Compound, Symmetry, Case, Method, Remark, Result, experimental value
matlockite-type BaFBr, P4/nmm, "Cl substituting for Br, 1 in 8", HSE06@PBE, -, calculated largest energy gap near the Fermi level 6.131 eV; calculated HOMO-LUMO energy gap ΔEHL 6.131 eV, undoped BaFBr (P4/nmm): optical gap = 7.6 eV (excitation spectrum threshold)
Ba2PrSbO6, R-3, -, HSE06, doubtful, calculated largest energy gap near the Fermi level 3.429 eV; calculated HOMO-LUMO energy gap ΔEHL 3.429 eV, -
TiNiLa2O6, R-3, -, r2SCAN, not the ground state, calculated largest energy gap near the Fermi level 2.336 eV; calculated HOMO-LUMO energy gap ΔEHL 2.336 eV, -
pyrochlore Ta2Ca2O7, -, "iron at the tantalum position (Fe_{Ta}), site fraction 1/8", HSE06, doubtful, calculated largest energy gap near the Fermi level 0.799 eV, -
SnGe2STe2, P3m1, "lead at the germanium position (Pb_{Ge}) (next to 3 S and 3 Te), site fraction 1/8", LAK, -, calculated largest energy gap near the Fermi level 0.725 eV; calculated HOMO-LUMO energy gap ΔEHL 0.725 eV, -
fluorite CaF2, -, "oxygen at the fluorine position (O_{F}), 3.12% O substitution", r2SCAN+D4, doubtful: the cell's symmetry or starting geometry may have kept it from a lower structure, calculated largest energy gap near the Fermi level 6.370 eV; calculated HOMO-LUMO energy gap ΔEHL 0.000 eV, undoped CaF2 (Fm-3m): band gap = 12.5 eV
Al2Fe3Si3, P-1, "carbon at the silicon position (C_{Si}) (7-fold site), 16.7% C substitution", HSE12, -, calculated largest energy gap near the Fermi level 1.496 eV; calculated HOMO-LUMO energy gap ΔEHL 1.496 eV, "undoped Al2Fe3Si3 (P-1): band gap = 0.18 eV (polycrystal, Arrhenius plot of resistivity)"
rutile-type NiF2, -, "copper at the nickel position (Cu_{Ni}), site fraction 1/8", HSE06, doubtful, calculated largest energy gap near the Fermi level 3.892 eV, undoped NiF2 (P42/mnm): band gap = 9.0 eV